First-principles data

monoclinic Ba1 Ge1 S4 Sr1 (P2<sub>1</sub>/m), -0.8% axial strain in the [100] direction by hybrid DFT (HSE06) → unit cell dimension a 6.758 Å, unit-cell parameter b 6.800 Å, lattice constant c 8.581 Å, mass density 3.775 g/cm^3, ⟨d<sub>NN</sub>⟩ 2.453 Å, distance from sulfur to the closest atom in its first coordination shell 2.193 Å
rhombohedral Ca1 I1 N1 Sr1 (R-3m) by hybrid DFT (HSE06) → unit cell dimension a 3.899 Å, lattice constant c 45.29 Å, mass density 4.488 g/cm^3, ⟨d<sub>NN</sub>⟩ 2.769 Å, closest interatomic contact involving calcium 2.542 Å
cubic As1 Ca1 Rh1 (P2<sub>1</sub>3), under 2 GPa by DFT (r2SCAN) → unit cell dimension a 6.321 Å, mass density 5.730 g/cm^3, ⟨d<sub>NN</sub>⟩ 2.573 Å, distance from calcium to the closest atom in its first coordination shell 3.067 Å, longest Ca bond length in the first coordination shell 3.877 Å, relative volume variation -2.139 %
Ti3Co3GeSi2 (P-6), -1.5% uniaxial strain along [0001] by DFT (r2SCAN) → unit cell dimension a 6.067 Å, lattice constant c 3.640 Å, mass density 6.428 g/cm^3, ⟨d<sub>NN</sub>⟩ 2.404 Å, distance from silicon to the closest atom in its first coordination shell 2.322 Å, longest Si bond length in the first coordination shell 2.595 Å
trigonal S4 Se2 W3 (P3m1) by r²SCAN+D3(BJ) → unit cell dimension a 3.209 Å, lattice constant c 19.50 Å, mass density 7.997 g/cm^3, ⟨d<sub>NN</sub>⟩ 2.448 Å
MnTiVO4 (Cm), +0.8% biaxial strain in the (010) plane by DFT (PBEsol) → unit cell dimension a 10.44 Å, unit-cell parameter b 2.908 Å, lattice constant c 5.358 Å, mass density 5.016 g/cm^3, ⟨d<sub>NN</sub>⟩ 1.989 Å, distance from oxygen to the closest atom in its first coordination shell 1.972 Å
orthorhombic Re3 Ta1 Ti1 (Fmm2), under 20 GPa by DFT (r2SCAN) → unit cell dimension a 3.061 Å, unit-cell parameter b 4.424 Å, lattice constant c 21.49 Å, mass density 17.97 g/cm^3, ⟨d<sub>NN</sub>⟩ 2.619 Å, distance from tantalum to the closest atom in its first coordination shell 2.680 Å
Bi3SbV4O16 (P2), +0.8% biaxial strain in the (100) plane by DFT (r2SCAN) → unit cell dimension a 4.986 Å, unit-cell parameter b 12.10 Å, lattice constant c 5.341 Å, mass density 6.229 g/cm^3, ⟨d<sub>NN</sub>⟩ 1.818 Å, distance from vanadium to the closest atom in its first coordination shell 1.665 Å
orthorhombic Al4 Fe1 La1 (Pmma) by DFT (r2SCAN) → unit cell dimension a 7.678 Å, unit-cell parameter b 4.064 Å, lattice constant c 7.008 Å, mass density 4.597 g/cm^3, ⟨d<sub>NN</sub>⟩ 2.551 Å
rhombohedral In5 N4 P1 (R3m) by DFT (r2SCAN) → unit cell dimension a 3.639 Å, lattice constant c 45.48 Å, mass density 6.315 g/cm^3, ⟨d<sub>NN</sub>⟩ 2.199 Å
trigonal Ag1 Au3 In2 Sn3 (P3m1) by DFT (r2SCAN) → unit cell dimension a 4.667 Å, lattice constant c 11.26 Å, mass density 10.04 g/cm^3, ⟨d<sub>NN</sub>⟩ 2.805 Å
orthorhombic Co1 Ir2 Ni3 Pd2 Si4 (Fmm2) by DFT (r2SCAN) → unit cell dimension a 6.971 Å, unit-cell parameter b 7.021 Å, lattice constant c 12.09 Å, mass density 10.60 g/cm^3, ⟨d<sub>NN</sub>⟩ 2.303 Å, distance from cobalt to the closest atom in its first coordination shell 2.236 Å
rhombohedral Cd1 Pb2 Sn1 Te4 (R3m), under 1 GPa by hybrid DFT (HSE06) → unit cell dimension a 4.479 Å, lattice constant c 43.53 Å, mass density 7.614 g/cm^3, ⟨d<sub>NN</sub>⟩ 3.129 Å, distance from tin to the closest atom in its first coordination shell 3.138 Å, longest Sn bond length in the first coordination shell 3.158 Å
trigonal Cu1 Ga1 O1 Se1 (P3m1), under 5 GPa by DFT (r2SCAN) → unit cell dimension a 3.565 Å, lattice constant c 5.834 Å, mass density 5.902 g/cm^3, ⟨d<sub>NN</sub>⟩ 2.008 Å, distance from selenium to the closest atom in its first coordination shell 2.331 Å, longest Se bond length in the first coordination shell 2.396 Å
monoclinic Pt<sub>3</sub>Si, (100) biaxial strain, ε = -1% by DFT (r2SCAN) → unit cell dimension a 7.703 Å, unit-cell parameter b 7.782 Å, lattice constant c 5.335 Å, mass density 17.25 g/cm^3, ⟨d<sub>NN</sub>⟩ 2.377 Å, distance from silicon to the closest atom in its first coordination shell 2.333 Å; vs experiment: Pt3Si (C2/m): a = 7.724, b = 7.767, c = 5.39 Å (on the paper's own axes); unstrained Pt3Si (α, low-temperature, GePt3 type, C2/m): density 17.56 g/cm³
monoclinic Nb1 S4 Se2 Sn2 (C2/m), (001) biaxial strain, ε = -0.75% by r²SCAN+D3(BJ) → unit cell dimension a 13.51 Å, unit-cell parameter b 3.570 Å, lattice constant c 8.876 Å, mass density 4.913 g/cm^3, ⟨d<sub>NN</sub>⟩ 2.537 Å, distance from sulfur to the closest atom in its first coordination shell 2.502 Å
Cr2B (Fddd) by DFT (r2SCAN) → unit cell dimension a 4.189 Å, unit-cell parameter b 7.293 Å, lattice constant c 14.51 Å, mass density 6.882 g/cm^3, ⟨d<sub>NN</sub>⟩ 2.154 Å, distance from boron to the closest atom in its first coordination shell 2.103 Å; vs experiment: a = 4.261, b = 7.402, c = 14.704 Å (powder, X-ray diffraction, on the paper's own axes), density 6.58 g/cm³ (orthorhombic)
tetragonal Ir2 P2 Sr1 (I4/mmm) by DFT (r2SCAN) → unit cell dimension a 3.943 Å, lattice constant c 12.02 Å, mass density 9.489 g/cm^3, ⟨d<sub>NN</sub>⟩ 2.541 Å, distance from strontium to the closest atom in its first coordination shell 3.271 Å, longest Sr bond length in the first coordination shell 3.594 Å
orthorhombic S8 Ta1 W3 (Imm2), under 3 GPa by r²SCAN+D3(BJ) → unit cell dimension a 3.194 Å, unit-cell parameter b 23.44 Å, lattice constant c 5.538 Å, mass density 7.921 g/cm^3, ⟨d<sub>NN</sub>⟩ 2.404 Å, average nearest-neighbor distance at the 6-coordinate W site 2.403 Å
monoclinic Co1 Ge2 Zr2 (C2/m), under 15 GPa by DFT (r2SCAN) → unit cell dimension a 9.643 Å, unit-cell parameter b 3.857 Å, lattice constant c 9.355 Å, mass density 8.314 g/cm^3, ⟨d<sub>NN</sub>⟩ 2.444 Å
monoclinic Ni3 Pt4 W2 (C2/m), +1.2% axial strain in the [100] direction by DFT (r2SCAN) → unit cell dimension a 8.715 Å, unit-cell parameter b 3.762 Å, lattice constant c 7.995 Å, mass density 17.77 g/cm^3, ⟨d<sub>NN</sub>⟩ 2.602 Å, distance from platinum to the closest atom in its first coordination shell 2.588 Å
cubic Cu6 Lu1 Se8 (Fm-3m) by DFT (PBEsol) → unit cell dimension a 11.51 Å, mass density 5.174 g/cm^3, ⟨d<sub>NN</sub>⟩ 2.430 Å
monoclinic C<sub>20</sub>H<sub>8</sub>S<sub>2</sub> (P2<sub>1</sub>/c), under 6 GPa by HSE06+D3 → unit cell dimension a 9.413 Å, unit-cell parameter b 3.546 Å, lattice constant c 17.49 Å, mass density 2.000 g/cm^3, ⟨d<sub>NN</sub>⟩ 1.242 Å, distance from sulfur to the closest atom in its first coordination shell 1.746 Å; vs experiment: C20H8S2 (P21/c): a = 9.659, b = 4.373 Å (single crystal, 173 K, single-crystal X-ray diffraction, on the paper's own axes)
tetragonal Ag2 Pd3 (P4/mmm) by DFT (r2SCAN) → unit cell dimension a 2.795 Å, lattice constant c 20.19 Å, mass density 11.27 g/cm^3, ⟨d<sub>NN</sub>⟩ 2.787 Å, distance from palladium to the closest atom in its first coordination shell 2.769 Å, longest Pd bond length in the first coordination shell 2.842 Å